First-principles data

At the PW91 level, Co₃NiSi₈ (#166) (external pressure of 10 GPa) shows a N(E) within ~0.4 eV of E_F of 0.256 states/eV per atom. According to GFN1-xTB (tight binding), palladium (Pd) has an average volume per atom of 15.8 Å^3/atom. In the lab, it shows a volume of 14.75 Å³/atom (diffraction). According to GLLB-SC, ordered WS₀.₅Se₁.₅ (#164) (20% unlike-species pairs, P3̄m1 ordering) has a computed minimum vertical band gap of 1.224 eV. At the DFT (PBEsol) level, ordered HgS₀.₄Se₀.₄Te₀.₂ (#21) shows an average volume per atom of 28.6 Å^3/atom.